| compound | symmetry | case | functional | ΔHf [eV per atom] | lab value |
|---|---|---|---|---|---|
| Fe4Al | I4/m | - | r²SCAN | -0.1 | - |
| SiS2 | R-3m | - | vdW-DF-cx | -0.6 | SiS2 (Ibam): formation enthalpy -250.6 kJ/mol, or -0.8658 eV/atom (298 K) |
| Cu5O4F | P-1 | - | r²SCAN | -0.8 | - |
| SrZnSnSe4 | Pnnm | - | r²SCAN | -1.1 | - |
| K2MgSn | P63/mmc | - | r²SCAN | -0.2 | - |
| Nb3Ag5 | C2/m | - | r²SCAN | 0.0 | - |
| Hf5B2 | P-6m2 | - | r²SCAN | -0.4 | - |
| Li6MnN4 | P-43m | - | r²SCAN | -0.6 | - |
| FeCoAl2 | I4/mmm | - | r²SCAN | -0.4 | - |
| LaPtNbO6 | P21/m | - | r²SCAN | -2.4 | - |
| Nd2Co3Ga | R-3m | - | r²SCAN | -0.1 | - |
| Ni5Si | Cmmm | - | r²SCAN | -0.3 | - |
| Li2Si2O5·10H2O | Cc | - | r2SCAN+rVV10 | -1.5 | - |
| CuSe | P63mc | treated as non-magnetic | r2SCAN+rVV10 | -0.2 | CuSe (P63/mmc): formation enthalpy -41 kJ/mol, or -0.21 eV/atom (298 K, thermochemical tables) |
| BiCuTiO4 | Cc | - | r2SCAN+rVV10 | -2.0 | - |
| NbO2 | P42/n | - | r2SCANh | -2.7 | NbO2 (I41/a): formation enthalpy -796 kJ/mol (298 K, thermochemical tables) |
| ZnTiN2 | P4/nmm | - | r²SCAN | -1.0 | - |
| V3SiO6 | I41/amd | - | r2SCAN+U | -2.5 | - |
| RuO(NO3)2 | P21/c | - | r2SCAN+rVV10 | -0.5 | - |
| Ta2Se | P4/nmm | treated as non-magnetic | r2SCAN+rVV10 | -0.5 | - |
| ZrMn2Ir3 | P-3m1 | - | r²SCAN | -0.6 | - |
| Na2FeAlMo2O10 | P-1 | - | r2SCAN+U | -2.1 | - |
| CaFeRuO4 | P21/c | - | r2SCAN+U | -2.0 | - |
| NiSb2Te5 | P1 | - | r2SCAN+rVV10 | -0.1 | - |
| TiMoPt2 | Pmma | - | r²SCAN | -0.7 | - |
| MgAuInSe2 | P21/m | - | r2SCAN+rVV10 | -0.8 | - |
| Pd2C | Amm2 | - | r²SCAN | 0.6 | - |
| IrP2O5 | P321 | - | r2SCAN+rVV10 | -1.7 | - |
| Cs3Ag3As2 | R-3m | - | r2SCAN+rVV10 | -0.4 | - |
| GaGe2Te | P-3m1 | - | r²SCAN | -0.2 | - |
| Ca3Zn2O5 | Pmn21 | - | r²SCAN | -2.6 | - |
| MgTa2N4 | Cm | - | r²SCAN | -1.2 | - |